Calculated properties

crystal  symmetry  case  theory  remark  result  expt.
BaAuZn2  R3m  -  OFR2  -  N(E) within ~0.2 eV of EF 0.532 states/eV per atom; average Fermi velocity 5.675 10⁵ m/s  -
SrAu2As2  I4/mmm  -  OFR2  -  computed band gap 0.0 eV  -
InGa6P5As2  R3m  -0.75% uniaxial strain along [11-20]  r²SCAN  without LO-TO splitting  highest-frequency Γ mode without LO–TO splitting 383 cm-1  -
TaNb2AlB8  P6/mmm  -  PET-OMAD-S (machine-learned potential)  -  enthalpy of formation -0.6 eV/atom  -
GaAl5N6  P31m  -  GGA-PBEsol  -  static refractive index n(0) averaged over directions 2.178; birefringence Δn (ne − no) 0.048  -
Ga3AlN4  R-3m  -  GGA-PBEsol  -  lowest ω_opt(Γ) (< 0 if imaginary) 117.0 cm-1; lattice thermal conductivity at 300 K, averaged over x, y and z 8.698 W/m·K; κL perpendicular to c at 300 K 9.507 W/m·K; c-axis phonon thermal conductivity κph at T = 300 K 7.081 W/m·K; lattice thermal conductivity (κxx + κyy + κzz)/3 at 300 K with one isotope per element 8.735 W/m·K  -
Li2GeI4  C2/m  -  r²SCAN  -  me* 0.32 m_e  -
YCu5  F-43m  -  rSCAN  -  V/N 14 Å³/atom  YCu5 (P6/mmm): volume 14.76 Å³/atom (diffraction)
EuAg2GaGe  I4mm  -  MACE-MPA-0 (machine-learned potential)  -  lowest ω_opt(Γ) (< 0 if imaginary) 59.21 cm-1  -
V2SSeTe2  P3m1  -  rVV10  -  net magnetization 0.4 μ_B/atom  -
Ba2Au  R-3m  -  PET-OMAD-S (machine-learned potential)  -  VRH shear modulus G 6.00 GPa; Young's modulus E in the Hill approximation 15.53 GPa; elastic tensor component C11 21.13 GPa; elastic tensor component C12 10.41 GPa; elastic tensor component C13 8.20 GPa; elastic tensor component C33 18.33 GPa  -
tetragonal perovskite PbTiO3  -  +2% biaxial strain in the (110) plane, other dimensions held  GW (G₀W₀@HSE06)  -  computed band gap 3.9 eV  -